Within r2SCAN, Ga2AsBi in R3m (remark: doubtful; metallic, and in good metals electrons carry most of the heat; the lattice part leaves out scattering by electrons, so may be too high) is found to have an average lattice thermal conductivity at 300 K of 11.55 W/mK, a lattice thermal conductivity κ_L along c at 300 K of 9.149 W/mK and an isotopically pure lattice thermal conductivity κ_pure at 300 K, averaged over x, y and z of 11.64 W/mK. Within PET-MAD-S 1.6 (machine-learned potential), ordered Si0.5Ge0.5O2 in Pnc2 is found to have an average lattice thermal conductivity at 300 K of 27.18 W/mK and an isotopically pure lattice thermal conductivity κ_pure at 300 K, averaged over x, y and z of 28.24 W/mK. Mg5ZnO6 in P31m was studied in r2SCAN, where its average lattice thermal conductivity at 300 K equals 35.34 W/mK, its lattice thermal conductivity κ_⊥ (normal to c) at 300 K equals 31.61 W/mK, its lattice thermal conductivity κ_L along c at 300 K equals 42.81 W/mK and its isotopically pure lattice thermal conductivity κ_pure at 300 K, averaged over x, y and z equals 37.83 W/mK. Within r2SCAN, LiO in P-62m (at a pressure of 3 GPa) is found to have an average lattice thermal conductivity at 300 K of 10.59 W/mK, a lattice thermal conductivity κ_⊥ (normal to c) at 300 K of 9.864 W/mK, a lattice thermal conductivity κ_L along c at 300 K of 12.05 W/mK and an isotopically pure lattice thermal conductivity κ_pure at 300 K, averaged over x, y and z of 10.66 W/mK. CuCdAlTe3 in Cm was studied in PET-MAD-S 1.6 (machine-learned potential), where its average lattice thermal conductivity at 300 K equals 5.697 W/mK and its isotopically pure lattice thermal conductivity κ_pure at 300 K, averaged over x, y and z equals 5.791 W/mK. ordered Mg0.75Zn0.25O in Pm-3m (at a pressure of 5 GPa) was studied in r2SCAN, where its average lattice thermal conductivity at 300 K equals 33.75 W/mK and its isotopically pure lattice thermal conductivity κ_pure at 300 K, averaged over x, y and z equals 35.59 W/mK. Si in P21/m (at a pressure of 4 GPa) was studied in PET-OMAD-S (machine-learned potential), where its average lattice thermal conductivity at 300 K equals 28.07 W/mK and its isotopically pure lattice thermal conductivity κ_pure at 300 K, averaged over x, y and z equals 28.65 W/mK. Experiment gives Si (Fd-3m) at ambient pressure a thermal conductivity of 150 W/(m K) (bulk). Within r2SCAN, ordered Zn0.25Cd0.75O in P-43m is found to have an average lattice thermal conductivity at 300 K of 9.857 W/mK and an isotopically pure lattice thermal conductivity κ_pure at 300 K, averaged over x, y and z of 10.17 W/mK. Within PET-OMat-S (machine-learned potential), Al3PSb2 in I-4m2 (at 3 GPa) is found to have an average lattice thermal conductivity at 300 K of 21.76 W/mK, a lattice thermal conductivity κ_⊥ (normal to c) at 300 K of 24.31 W/mK and an isotopically pure lattice thermal conductivity κ_pure at 300 K, averaged over x, y and z of 22.02 W/mK. Within PET-MAD-S 1.6 (machine-learned potential), CdP2 in I4122 is found to have an average lattice thermal conductivity at 300 K of 5.035 W/mK, a lattice thermal conductivity κ_⊥ (normal to c) at 300 K of 4.126 W/mK, a lattice thermal conductivity κ_L along c at 300 K of 6.854 W/mK and an isotopically pure lattice thermal conductivity κ_pure at 300 K, averaged over x, y and z of 5.129 W/mK. In the lab, CdP2 (P43212) shows a thermal conductivity of 15 W/(m K) (single crystal, 300 K). wurtzite ZnTe in P63mc (-1.5% uniaxial strain along [11-20]) was studied in r2SCAN (remark: doubtful: the differences between the cells may be largely numerical noise or rounding), where its average lattice thermal conductivity at 300 K equals 17.08 W/mK, its lattice thermal conductivity κ_⊥ (normal to c) at 300 K equals 17.43 W/mK, its lattice thermal conductivity κ_L along c at 300 K equals 16.37 W/mK and its isotopically pure lattice thermal conductivity κ_pure at 300 K, averaged over x, y and z equals 17.72 W/mK. When unstrained ZnTe (F-43m) is measured, the thermal conductivity is 0.18 W/(cm K) (300 K, lattice part). When unstrained ZnTe (cubic, F-43m) is measured, the thermal conductivity is 0.18 W/(cm K), or 18 W/(m K) (300 K). Within r2SCAN, Lu2S2Te in Immm (remark: doubtful) is found to have an average lattice thermal conductivity at 300 K of 5.365 W/mK and an isotopically pure lattice thermal conductivity κ_pure at 300 K, averaged over x, y and z of 5.403 W/mK. Within r2SCAN, LaAsO4 in I41/amd is found to have an average lattice thermal conductivity at 300 K of 9.305 W/mK, a lattice thermal conductivity κ_⊥ (normal to c) at 300 K of 8.125 W/mK, a lattice thermal conductivity κ_L along c at 300 K of 11.66 W/mK and an isotopically pure lattice thermal conductivity κ_pure at 300 K, averaged over x, y and z of 9.314 W/mK. Ga2AlPAs2 in I-4m2 (at a pressure of 2 GPa) was studied in PET-OMat-S (machine-learned potential), where its average lattice thermal conductivity at 300 K equals 35.64 W/mK, its lattice thermal conductivity κ_⊥ (normal to c) at 300 K equals 39.65 W/mK and its isotopically pure lattice thermal conductivity κ_pure at 300 K, averaged over x, y and z equals 36.41 W/mK. ordered Zn0.5Hg0.5Se in P-4m2 was studied in PBEsol, where its average lattice thermal conductivity at 300 K equals 2.450 W/mK, its lattice thermal conductivity κ_⊥ (normal to c) at 300 K equals 2.774 W/mK, its lattice thermal conductivity κ_L along c at 300 K equals 1.802 W/mK and its isotopically pure lattice thermal conductivity κ_pure at 300 K, averaged over x, y and z equals 2.471 W/mK. Within r2SCAN, ordered Cd0.5Zn0.5Te in R3m (remark: doubtful) is found to have an average lattice thermal conductivity at 300 K of 4.433 W/mK, a lattice thermal conductivity κ_L along c at 300 K of 3.672 W/mK and an isotopically pure lattice thermal conductivity κ_pure at 300 K, averaged over x, y and z of 4.519 W/mK. Measurements on Cd0.5Zn0.5Te (alloy, F-43m) find a thermal conductivity of 2.473 W/(m K) (295 K, photopyroelectric diffusivity and effusivity). Within PET-MAD-S 1.6 (machine-learned potential), chalcopyrite CuInS2 (under biaxial strain of +1.5% in the (001) plane) is found to have an average lattice thermal conductivity at 300 K of 6.366 W/mK, a lattice thermal conductivity κ_⊥ (normal to c) at 300 K of 6.320 W/mK, a lattice thermal conductivity κ_L along c at 300 K of 6.457 W/mK and an isotopically pure lattice thermal conductivity κ_pure at 300 K, averaged over x, y and z of 6.382 W/mK. Measurements on unstrained CuInS2 (chalcopyrite, I-42d) find a thermal conductivity of 0.037 W/(cm K). Within PET-OMat-S+D3(BJ) (machine-learned potential), Al3AsSb2 in I-4m2 (-3% uniaxial strain along [001]) is found to have an average lattice thermal conductivity at 300 K of 27.21 W/mK, a lattice thermal conductivity κ_⊥ (normal to c) at 300 K of 30.41 W/mK and an isotopically pure lattice thermal conductivity κ_pure at 300 K, averaged over x, y and z of 27.61 W/mK. ordered Zn0.25Cd0.75S in P63mc was studied in PET-OMat-S (machine-learned potential), where its average lattice thermal conductivity at 300 K equals 9.029 W/mK, its lattice thermal conductivity κ_⊥ (normal to c) at 300 K equals 8.530 W/mK, its lattice thermal conductivity κ_L along c at 300 K equals 10.03 W/mK and its isotopically pure lattice thermal conductivity κ_pure at 300 K, averaged over x, y and z equals 9.445 W/mK. GaAl2N2P in Cm (under biaxial strain of +2.4% in the (100) plane) was studied in PET-OMat-S (machine-learned potential), where its average lattice thermal conductivity at 300 K equals 28.48 W/mK and its isotopically pure lattice thermal conductivity κ_pure at 300 K, averaged over x, y and z equals 29.14 W/mK. RbAlSi in P63/mmc was studied in PBEsol (remark: doubtful: two programs disagree under PBEsol), where its average lattice thermal conductivity at 300 K equals 6.727 W/mK, its lattice thermal conductivity κ_⊥ (normal to c) at 300 K equals 9.247 W/mK, its lattice thermal conductivity κ_L along c at 300 K equals 1.689 W/mK and its isotopically pure lattice thermal conductivity κ_pure at 300 K, averaged over x, y and z equals 6.784 W/mK. Li2MgCdP2 in P-4m2 was studied in PET-MAD-S 1.6+D3(BJ) (machine-learned potential), where its average lattice thermal conductivity at 300 K equals 4.877 W/mK, its lattice thermal conductivity κ_⊥ (normal to c) at 300 K equals 5.368 W/mK, its lattice thermal conductivity κ_L along c at 300 K equals 3.894 W/mK and its isotopically pure lattice thermal conductivity κ_pure at 300 K, averaged over x, y and z equals 4.996 W/mK. Within PET-OMAD-S (machine-learned potential), MgCdSSe in P3m1 is found to have an average lattice thermal conductivity at 300 K of 7.945 W/mK, a lattice thermal conductivity κ_⊥ (normal to c) at 300 K of 8.257 W/mK, a lattice thermal conductivity κ_L along c at 300 K of 7.320 W/mK and an isotopically pure lattice thermal conductivity κ_pure at 300 K, averaged over x, y and z of 8.170 W/mK. ceria (CeO2) in Fm-3m (+0.75% uniaxial strain along [001]) was studied in PET-OMat-S+D3(BJ) (machine-learned potential), where its average lattice thermal conductivity at 300 K equals 13.84 W/mK, its lattice thermal conductivity κ_⊥ (normal to c) at 300 K equals 13.27 W/mK, its lattice thermal conductivity κ_L along c at 300 K equals 14.96 W/mK and its isotopically pure lattice thermal conductivity κ_pure at 300 K, averaged over x, y and z equals 13.86 W/mK. Experimentally, unstrained CeO2 (Fm-3m) has a thermal conductivity of 11.5 W/(m K) (ceramic, 310.9 K, bulk density 6.20 g/cm3). Experimentally, unstrained CeO2 (cubic, Fm-3m) has a thermal conductivity of 12.1 W/(m K).